DFT results

| Compound | Symmetry | Case | Method | Remark | Result | experiment |
|---|---|---|---|---|---|---|
| PtP2SnSe6 | C2 | +0.5% strain applied along the [001] axis | LDA | - | calculated smallest direct gap 0.701 eV | - |
| CdSn3O4 | C2/m | fixed Sn3GeO4 cell | rev-vdW-DF2 | - | hole mass (harmonic mean over directions) 1.154 m_e | - |
| Hf2ZrMoN4 | P3m1 | +1.6% uniaxial strain along [11-20] | PBEsol | - | volume 11.5 Å³ per atom | - |
| VMo3S8 | P-6m2 | - | PBEsol | - | density of states within about 0.4 eV of the Fermi level 0.168 states/eV per atom; spin polarisation near the Fermi level -17.63 %; largest spin moment on one atom 0.685 μB | - |
| O3-RuNaO2 | - | -4.5% strain applied along the [0001] axis | PBE | - | volume 11.0 Å³ per atom | unstrained RuNaO2 (R-3m): volume 10.84 Å³/atom (diffraction) |
| Ni9PtRu2 | P4/mmm | - | WC | - | density of states within about 0.4 eV of the Fermi level 1.633 states/eV per atom; spin polarisation near the Fermi level -21.83 %; largest spin moment on one atom 0.900 μB | - |
| PtSnS2Se2 | - | two-dimensional (2D) nanosheet, in-plane uniaxial ε = +1%, ⊥ shortest lattice translation | PBE0@PBE | doubtful | electron affinity 4.04 eV | - |
| Au3Co3Fe2 | Pmmm | - | EAM (force field) | without LO-TO splitting | top optical phonon 229 cm⁻¹ | - |
| Pt4Au3 | R3m | +2% uniaxial strain along [0001] | PET-OMat-S (machine-learned potential) | - | energy relative to the unstrained cell 2.591 meV/atom; uniaxial stress, positive in tension 2.568 GPa | - |
| Ga5CuSe8 | P-42m | - | PBE0 | - | calculated smallest direct gap 2.295 eV | - |
| NbTaO5 | P2/m | - | PBEsol | doubtful | mean electron mass 0.71 electron masses | - |
| GeSi11 | P3m1 | - | MACE-MPA-0 (machine-learned potential) | - | bulk modulus 85 GPa | - |
| SnMgO2 | I4mm | - | SevenNet-l3i5+D3(BJ) (machine-learned potential) | - | shear modulus (Hill average) 21.28 GPa; Young's modulus (Hill average) 57.38 GPa; elastic constant C11 107.7 GPa; elastic constant C12 97.29 GPa; elastic constant C13 24.57 GPa; elastic constant C33 89.23 GPa | - |
| ScSbGe2Te2 | P4mm | +1% biaxial strain in the (001) plane | PBEsol | doubtful | density of states within about 0.2 eV of the Fermi level 0.506 states/eV per atom | - |
| Sr2SnNbO6 | P4/mmm | - | PBE | - | density of states within about 0.2 eV of the Fermi level 0.286 states/eV per atom | - |
| Cd2SnSe2Te | P3m1 | - | LDA | - | energy of formation -0.37 eV per atom | - |
| Hg2CdTe3 | C2 | +3% strain applied along the [100] axis | HSE06@PBE | - | calculated band gap 1.26 eV | - |
| AlCuRuCo | I-4m2 | fixed CoNiCuAl cell | PBEsol | - | mean distance to the nearest neighbour 2.496 Å; mean distance from the Ru site to its 12 nearest neighbours 2.513 Å | - |
| ScN | P6_3/mmc | ε_biax = +0.75% in the (0001) plane | LDA | - | volume 13.0 Å³ per atom | unstrained ScN (Fm-3m): volume 11.39 Å³/atom (diffraction) |
| VTiO4 | Cmmm | ε_biax = +1.2% in the (100) plane | PBEsol | - | longest distance from V to its first shell of neighbours 1.932 Å; strain normal to the (100) plane -0.440 % | - |
| 3C-SiC | F-43m | - | LDA | - | volume 10.1 Å³ per atom | volume 10.35 Å³/atom (diffraction) |
| PbMgO2 | P4mm | - | revPBE+D3(BJ) | doubtful | hole mass (harmonic mean over directions) 1.024 m_e | - |
| MoAs2 | C2/m | starting from the C2 structure | PET-OMat-S (machine-learned potential) | - | energy relative to the C2/m structure 0.00 meV/atom | - |
| MnBiS2Cl | C2/m | +3% biaxial strain in the (001) plane, other dimensions held | BLYP+U | doubtful | hole mass (harmonic mean over directions) 0.718 m_e | - |